[DFT (r2SCAN)] cubic Ta6AuIn in Pm-3: calculated E_gap = 0.00 eV
[hybrid DFT (HSE06)] orthorhombic Sr2PdO3 in Immm: calculated E_gap = 2.04 eV
[hybrid DFT (HSE06)] tetragonal RbCaH2F in P4/mmm: calculated E_gap = 4.23 eV
[hybrid DFT (HSE06)] trigonal Pb2MgZnTe4 in P3m1: calculated E_gap = 1.59 eV
[hybrid DFT (HSE06)] monoclinic Li4(I2)(TeO3)2 in P21/c: calculated E_gap = 1.56 eV
[DFT (r2SCAN)] cubic InTaO3 in Fd-3m: calculated E_gap = 0.00 eV
[hybrid DFT (HSE06)] RaHgTeS in Cmc21: calculated E_gap = 1.34 eV
[DFT (r2SCAN)] monoclinic LiSbSe2 in Cm: calculated E_gap = 0.33 eV
[DFT (r2SCAN)] D019 yttrium trialuminide: calculated E_gap = 0.00 eV
[hybrid DFT (HSE06)] Cu3AsS4 in Pmn21: calculated E_gap = 0.96 eV; vs experimental value: band gap 1.24 eV
[hybrid DFT (HSE06)] trigonal KGeAs in P3m1: calculated E_gap = 0.79 eV
[r2SCAN+rVV10] KCl3 in P4/mmm: calculated E_gap = 1.96 eV
[hybrid DFT (HSE06)] cubic tricopper nitride: calculated E_gap = 0.87 eV; vs experimental value: band gap 1.75 eV
[DFT (r2SCAN)] hexagonal LiRh6P4 in P-6m2: calculated E_gap = 0.00 eV
[G0W0 with spin-orbit coupling] rhombohedral CsGeSbCl6 in R3: calculated E_gap = 3.62 eV
[GW (G0W0 from r2SCAN)] tetragonal RaIF in P4/nmm: calculated E_gap = 6.48 eV